TPSS gives CdSiSb2 (I-42d) a computed smallest direct gap of 0.229 eV.
r2SCAN gives CaB2ZrO6 (R-3c) a computed smallest direct gap of 5.079 eV.
HSE06 gives K2InBr5 (C2) a computed smallest direct gap of 4.033 eV.
PBEsol gives ordered Cd0.5Hg0.25Zn0.25S (R3m) (+3% strain along [1-100], no Poisson relaxation) a computed smallest direct gap of 0.445 eV.
evGW@r2SCAN predicts that argutite (GeO2) has a computed smallest direct gap of 4.864 eV. In experiments on it, the band gap is 4.68 eV (rutile, 10 K, optical absorption).
LDA predicts that CaZrN2 (R-3m) (at 4 GPa) has a computed smallest direct gap of 0.966 eV.
revTPSS gives YScAl2N4 (P4/mmm) a computed smallest direct gap of 0.651 eV.
LDA (VWN) predicts that YScGe2O7 (C2) (biaxial ε_∥ = -2.4%, (001) plane) has a computed smallest direct gap of 4.209 eV.
r2SCAN+SOC gives ordered CuIn0.5Ga0.5Te2 (I-4) ((110) in-plane biaxial strain of +2.25%, no out-of-plane cell relaxation) a computed smallest direct gap of 0.202 eV. As measured, CuIn0.5Ga0.5Te2 (alloy, I-42d) has a band gap of 1.27 eV (film, optical absorption).
DSH predicts that ordered In0.75Ga0.25P0.75As0.25 (Cm) has a computed smallest direct gap of 1.204 eV.
r2SCAN+rVV10 predicts that MgBiSbF12 (P1) (biaxial ε_∥ = +3%, (001) plane) has a computed smallest direct gap of 3.543 eV.
HSE06 predicts that Cd3Al2Te6 (R3) has a computed smallest direct gap of 2.132 eV.